Calculated properties

Compound & Symmetry & System & observed & Functional & Remark & Result \\
\hline
rhombohedral Bi$_{2}$MnTe$_{4}$ & No. 166 & - & volume = 31.69 Å³/atom (diffraction) & LDA & - & V/N 30 Å³/atom \\
cubic perovskite caesium calcium fluoride & - & - & - & GW (G₀W₀@PBE) & - & theoretical energy band gap 10.4 eV \\
monoclinic HgMg$_{5}$STe$_{2}$Se$_{3}$ & No. 8 & biaxially strained by -1.2% in the (100) plane & - & PBEsol & - & longest S–X distance (X = first-shell neighbor) 2.496 Å; out-of-plane strain ε$_{⊥}$ for the (100) orientation 1.424 % \\
rhombohedral In$_{2}$NSb & No. 160 & uniaxial strain ∥ [11-20]: +1.5% & - & PBEsol & - & average DOS within approximately ±0.2 eV of the Fermi level 0.351 states/eV per atom; strain energy 0.569 meV/atom; tension-positive uniaxial stress 0.729 GPa \\
WNi & P4/mmm & - & - & PBEsol & without LO-TO splitting & highest-frequency Γ mode without LO–TO splitting 226 1/cm \\
CaV2O6 & Fm-3m & - & - & PBE & - & modulus of rigidity (Hill average) 105.6 GPa; VRH Young's modulus 266.6 GPa; C$_{11}$ 373.3 GPa; C$_{12}$ 93.37 GPa; C$_{44}$ 87.37 GPa; Hill-averaged Poisson ratio 0.262 \\
tetragonal AlInHgTe$_{4}$ & No. 82 & - & - & MACE-MPA-0 (machine-learned potential) & - & C$_{44}$ 19.38 GPa \\
Ga4Al2P5As & Pmm2 & -1.5% uniaxial strain along [010] & - & r2SCAN & - & theoretical energy band gap 1.6 eV \\
orthorhombic Hg$_{2}$CdMgSe$_{4}$ & No. 25 & - & - & PET-MAD-S 1.6 (machine-learned potential) & - & wavenumber of the lowest-lying optical phonon at the Brillouin zone centre (negative if imaginary) 21.26 1/cm \\
rhombohedral AlBiO$_{3}$ & No. 161 & biaxially strained by -0.75% in the (0001) plane & - & LDA & - & theoretical direct band gap 2.756 eV \\
tetragonal Zn$_{2}$Na$_{2}$SiSe & No. 99 & - & - & PBEsol & doubtful: the gap is so narrow that the bands may be inverted & direction-averaged hole mass m$_{h}$ (harmonic mean) 0.224 m_e \\
orthorhombic Ni$_{2}$IrFe & No. 25 & - & - & PBE & - & a-axis lattice constant 3.621 Å; cell parameter along the b axis 3.680 Å; c-axis length 7.283 Å; crystallographic density D$_{x}$ 12.51 g cm⁻³; average nearest-neighbor distance 2.532 Å; shortest Ir nearest-neighbour distance 2.562 Å \\